First-principles data

Within HSEsol, calcium magnesium orthosilicate olivine is found to have a calculated direct gap E$_{g}$^dir of 6.52 eV.
Ag6 Mo10 O33 (P-1, triclinic) was studied in PBE+U (remark: it relaxed far from the starting structure), where its electronic part of the relative permittivity (ε$_{el}$) equals 4.85.
Within revPBE+D3, K1 S4 Si1 Yb1 (P2$_{1}$, monoclinic) is found to have an Yb spin magnetic moment m$_{s}$ of 0.56 μ_B.
Within r2SCAN+rVV10, tetragonal dimolybdenum nitride is found to have an energy of cohesion of 5.97 eV per atom.
Measurements on Ca3Ga3TaSi2O14 (P321) find a C33 of 225.1 GPa (impedance and pulse-echo), a C44 of 39.02 GPa (4.2 K, ultrasonic pulse-echo) and a C66 of 38.3 GPa (4.2 K, ultrasonic pulse-echo). Ca3Ga3TaSi2O14 (P321) was studied in DFT-PBEsol, where its elastic tensor component C$_{33}$ equals 221 GPa, its elastic tensor component C$_{44}$ equals 23.1 GPa and its elastic tensor component C$_{66}$ equals 37.0 GPa.
In4 P6 S18 (P2$_{1}$/c, monoclinic) was studied in DFT-PBEsol, where its unit cell dimension a equals 6.961 Å, its length of lattice vector b equals 10.500 Å, its c equals 18.174 Å and its crystallographic angle β equals 106.82 degrees.
1T-hafnium(IV) telluride was studied in rVV10, where its longitudinal sound speed c$_{l}$ equals 2.70 km s⁻¹, its transverse sound velocity v$_{t}$ equals 1.60 km s⁻¹ and its T$_{D}$ equals 163 K.
In experiments on KFeO2 (Pbca), the ordered moment is 3.91 μB (for Fe). KFeO$_{2}$ (potassium monoferrite) (Pbca, orthorhombic) was studied in r2SCANh, where its Fe spin magnetic moment m$_{s}$ equals 3.66 μ_B.
Experimentally, H3 O6 Rb1 Se2 (P212121) has an optical gap of 4.84 eV (single crystal, 293 K, optical absorption edge). H3 O6 Rb1 Se2 (P2$_{1}$2$_{1}$2$_{1}$, orthorhombic) was studied in revPBE+D3, where its calculated bandgap energy equals 4.19 eV.
Measurements on La1 Ni1 (Cmcm) find a = 3.907, b = 10.81, c = 4.396 Å (on the paper's own axes). La1 Ni1 (Cmcm, orthorhombic) was studied in DFT (LDA), where its unit cell dimension a equals 3.744 Å, its length of lattice vector b equals 10.564 Å and its c equals 4.221 Å.
Within r2SCAN0, La3 Te4 (I-43d, cubic) is found to have an E$_{form}$ of -2.01 eV per atom.
B32 LiIn was studied in DFT-HSE06, where its T$_{D}$ equals 245 K.
IrAs$_{3}$ (iridium triarsenide) (Im-3, cubic) was studied in SCAN, where its elastic tensor component C$_{33}$ equals 295 GPa, its elastic tensor component C$_{44}$ equals 94.2 GPa and its elastic tensor component C$_{66}$ equals 94.2 GPa.
In the lab, CeFe4P12 (Im-3) shows a bulk modulus of 162 GPa (filled skutterudite, high-pressure X-ray diffraction). filled skutterudite CeFe4P12 was studied in OFR2, where its bulk modulus K equals 166 GPa.
Measurements on RuS2 (Pa-3) find a = 5.6 Å (pyrite, 298 K, X-ray diffraction). Within PBE+D3, pyrite-type ruthenium(IV) sulfide is found to have a unit cell dimension a of 5.597 Å.
Experimentally, CuAlS2 (I-42d) has a band gap of 3.49 eV (chalcopyrite, 300 K, direct, electroreflectance). chalcopyrite copper aluminium disulphide (on the r2SCAN structure) was studied in PBE0, where its calculated direct gap E$_{g}$^dir equals 3.86 eV.
Experimentally, Au1 Si3 Sr1 (I4mm) has a Debye temperature of 410 K (polycrystal, calorimetric, low-temperature specific heat). Within r2SCANh, Au1 Si3 Sr1 (I4mm, tetragonal) is found to have a T$_{D}$ of 340 K.
Experiment gives NaSbS2 (alloy, Fm-3m) a smallest direct gap of 2.0 eV (film, optical absorption). monoclinic sodium metathioantimonite (C2/c, monoclinic) (on the r2SCAN structure) was studied in HSE06 with spin-orbit coupling, where its calculated direct gap E$_{g}$^dir equals 1.50 eV.
As measured, Li2Se (Fm-3m) has a volume of 18.05 Å³/atom (diffraction). Within BEEF-vdW, antifluorite Li2Se (Fm-3m) is found to have a cell volume per atom of 18.2 Å³ per atom.
In experiments on GdSi (Pnma), the saturation moment per atom is 3.65 μB (single crystal, in a saturating field, 4.2 K, pulsed-field magnetization up to 40 T). Within B3LYP, GdSi (gadolinium monosilicide) (Pnma, orthorhombic) (remark: in its own antiferromagnetic order) is found to have a net spin moment of 0.00 μB per atom.
As measured, SnTe (Fm-3m) has a shear modulus of 19.7 GPa (ultrasonic pulse echo), a Young's modulus of 51.2 GPa (ultrasonic pulse echo), a Poisson's ratio of 0.3 (ultrasonic pulse echo), a C11 of 109.3 GPa (298 K) and a C12 of 2.1 GPa (298 K). cubic stannous telluride was studied in r2SCAN+D4, where its effective isotropic shear modulus μ equals 31.5 GPa, its isotropic modulus of elasticity E equals 76.9 GPa, its isotropic Poisson ratio ν equals 0.219, its elastic tensor component C$_{11}$ equals 133 GPa, its elastic tensor component C$_{12}$ equals 1.8 GPa and its elastic tensor component C$_{13}$ equals 1.8 GPa.
CuAs2O4 (P42/mbc) was studied in DFT (LDA), where its Cu spin magnetic moment m$_{s}$ equals 0.59 μ_B.
In the lab, Fe2O3 (R-3c) shows a C33 of 299.2 GPa (single crystal, 298 K, ultrasonic), a C44 of 85 GPa (α, 300 K) and a C66 of 93.5 GPa (hematite, single crystal). Within DFT (LDA), alpha-Fe2O3 (R-3c) is found to have an elastic tensor component C$_{33}$ of 424 GPa, an elastic tensor component C$_{44}$ of 172 GPa and an elastic tensor component C$_{66}$ of 121 GPa.
wulfenite (lead molybdenum oxide) (on the r2SCAN structure) was studied in evGW0, where its calculated bandgap energy equals 4.65 eV.